Simulation summary

Q: What does PBEsol+DMFT at 600 K with no U on the anions give for Ba2Fe2As4O11 (space group I4/mcm)?
A: The threshold energy hν for an absorption coefficient of 5 per μm (insulator, DMFT) is 3.6 eV, the absorption coefficient at a wavelength of 633 nm from dynamical mean-field theory is 0.0 per μm, the DMFT-calculated reflectivity R at λ = 633 nm is 12 %, the paramagnetic-phase gap from DMFT optics is 2.8 eV and the share of incident solar energy absorbed by a 200 nm thin film in DMFT is 2 %.

Task: estimate the PBEsol+DMFT at 600 K with no U on the anions result for CoSn(PO4)2 (space group P2_1/m).
Answer: threshold energy hν for an absorption coefficient of 5 per μm (insulator, DMFT) 4.2 eV, absorption coefficient at a wavelength of 633 nm from dynamical mean-field theory 0.0 per μm, DMFT-calculated reflectivity R at λ = 633 nm 9 %, paramagnetic-phase gap from DMFT optics 1.9 eV and α_sol (200 nm insulator film, DMFT) 4 %

Q: What does r2SCAN+DMFT at 600 K with no U on the anions give for α-MnMoO4-type CrVO4?
A: The threshold energy hν for an absorption coefficient of 5 per μm (insulator, DMFT) is 2.1 eV, the share of incident solar energy absorbed by a 200 nm thin film in DMFT is 32.3 %, the absorption coefficient at a wavelength of 633 nm from dynamical mean-field theory is 2.2 per μm, the DMFT-calculated reflectivity R at λ = 633 nm is 22 % and the paramagnetic-phase gap from DMFT optics is 1.8 eV.
Measurements on CrVO4 (Cmcm) find an optical gap of 2.62 eV (from a Tauc plot for direct transitions, at room temperature, by optical absorption, on a pressed polycrystalline pellet).

Q: What does PBEsol+DMFT at 600 K with no U on the anions give for Fe5O7 (space group Cm) (remark: with a gap that is probably too wide)?
A: The threshold energy hν for an absorption coefficient of 5 per μm (insulator, DMFT) is 3.2 eV, the absorption coefficient at a wavelength of 633 nm from dynamical mean-field theory is 0.0 per μm, the DMFT-calculated reflectivity R at λ = 633 nm is 12 % and the α_sol (200 nm insulator film, DMFT) is 8 %.

Q: What does r2SCAN+DMFT at 600 K with no U on the anions give for β-Mn2V2O7 (space group C2/m)?
A: The threshold energy hν for an absorption coefficient of 5 per μm (insulator, DMFT) is 1.6 eV, the share of incident solar energy absorbed by a 200 nm thin film in DMFT is 52.2 %, the absorption coefficient at a wavelength of 633 nm from dynamical mean-field theory is 18.2 per μm, the DMFT-calculated reflectivity R at λ = 633 nm is 25 % and the paramagnetic-phase gap from DMFT optics is 1.6 eV.
Experimentally, it has a band gap of 1.75 eV (beta, monoclinic thortveitite-like, powder, UV-vis diffuse reflectance).